Zr₂Co₂Ag (Immm), under biaxial strain of -1.5% in the (001) plane | DFT (PBEsol) | net magnetic moment: 0.00 μB per atom
CrIr₃ (Pm3̄m) | DFT (r2SCAN) | net magnetic moment: 0.34 μB per atom
L10 MnNi (P4/mmm) | DFT (r2SCAN) | net magnetic moment: 2.40 μB per atom
Cu₂NiPt (P4/mmm), with the lattice vectors of Cu₂NiCo | DFT (PBEsol) | net magnetic moment: 0.00 μB per atom
Fe₃GeAl₂ (P4/mmm) | hybrid DFT (HSE06) (remark: doubtful: the cell isn't fully relaxed) | net magnetic moment: 1.25 μB per atom
Cu3PtNi2 (P3m1) | hybrid DFT (HSE06) | net magnetic moment: 0.33 μB per atom
BaMn2Sn2 (I4/mmm), +0.75% shear strain between [100] and [001] | HISS | net magnetic moment: 0.00 μB per atom
ilmenite NiTiO₃, +1.5% uniaxial strain parallel to [11̄00] | r²SCAN+rVV10 (remark: not the ground state) | net magnetic moment: 0.40 μB per atom [experiment: unstrained NiTiO3 (R-3): saturation moment per atom 0.446 μB (in a saturating field, 1.5 K, pulsed-field magnetisation)]
ZrTiV2S8 (C2/m) | PBEsol+SOC | net magnetic moment: 0.16 μB per atom
Er₃Sb₂Te (P3̄m1) | DFT (PBEsol) | net magnetic moment: 1.29 μB per atom
NbVF₆ (I4/mmm) | OFR2 | net magnetic moment: 0.00 μB per atom
FrOsF6 (R-3) | r²SCAN+rVV10 | net magnetic moment: 0.38 μB per atom
EuFCl (P4/nmm) | hybrid DFT (HSE06) | net magnetic moment: 2.33 μB per atom
Eu2Au4ZnGaIn2 (C222) | DFT (PBEsol) | net magnetic moment: 1.38 μB per atom
BaIrSnO₆ (P312) | HSEsol (remark: not the ground state) | net magnetic moment: 0.33 μB per atom
BaFeSO₆ (P312) | r²SCAN+rVV10 | net magnetic moment: 0.22 μB per atom